{"compound": "CdO", "space_group": "Fm-3m", "system": "(001) surface, 14.1 Å film", "method": "r²SCAN+D3(BJ)", "ionization potential (IP) [eV]": 5.0}
{"compound": "InGaPSb (11-20) surface", "space_group": "R3m, rhombohedral", "system": "4.3 Å film", "method": "PET-OMat-S (machine-learned potential)", "E_surf [J/m²]": 0.2}
{"compound": "Cd₂ZnSeTe₂", "space_group": "Imm2, orthorhombic", "method": "Stillinger-Weber (force field)", "shear modulus (VRH average) [GPa]": 23.46, "Young's modulus (Voigt–Reuss–Hill average) [GPa]": 60.95, "polycrystalline Poisson's ratio ν (Hill average)": 0.299, "polycrystalline longitudinal elastic wave velocity v_l [km s⁻¹]": 3.766, "transverse sound velocity v_t of the polycrystalline aggregate [km s⁻¹]": 2.015, "Debye temperature derived from elastic moduli [K]": 215.9}
{"compound": "MoAlB MAB phase", "system": "neutral molybdenum vacancy, 30-atom cell", "method": "DFT (PBEsol)", "electronic DOS in a window of about ±0.4 eV centered on the Fermi energy [states/eV per atom]": 0.287}
{"compound": "rutile (TiO₂)", "system": "(1 0 0) surface, 11.5 Å film", "method": "RPBE", "ionization potential (IP) [eV]": 7.5, "measured": "TiO2 (P42/mnm): ionisation energy 7.36 eV (single crystal, (001) face, photoelectron spectroscopy)"}
{"compound": "InI (0 1 0) surface", "space_group": "Cmcm, orthorhombic", "system": "18.6 Å film", "method": "SCAN", "ionization potential (IP) [eV]": 5.0}
{"compound": "Mn₂CoCuAl₄", "space_group": "Pmmm, orthorhombic", "method": "DFT (PBEsol)", "net magnetic moment μ [μB/atom]": 0.5}
{"compound": "cubic BaNbO₃", "system": "neutral barium vacancy, 40-atom cell", "method": "DFT (PBEsol)", "remark": "doubtful", "electronic DOS in a window of about ±0.4 eV centered on the Fermi energy [states/eV per atom]": 0.224}
{"compound": "In₂GaAlSb₄ (0 1 0) surface", "space_group": "Cm, monoclinic", "system": "9.1 Å film", "method": "DFT (PBE)", "electron affinity χ [eV]": 3.9}
{"compound": "B1 KCl (0 0 1) surface", "system": "9.4 Å film", "method": "DFT-LDA", "computed minimum direct band gap [eV]": 5.016, "measured": "bulk KCl (rock salt, Fm-3m): band gap 8.7 eV (mostly low-temperature values)"}
{"compound": "BeCdSn₂P₄", "space_group": "I-4, tetragonal", "system": "antimony-on-tin substitution (site 1 of 2), 1 in 8", "method": "r2SCAN meta-GGA", "energy of substitution [eV]": 1.6}
{"compound": "ZrOS", "space_group": "P2₁3, cubic", "method": "SevenNet-0+D3(BJ) (machine-learned potential)", "cell volume per atom [Å3/atom]": 16, "measured": "volume 15.40 Å³/atom (diffraction)"}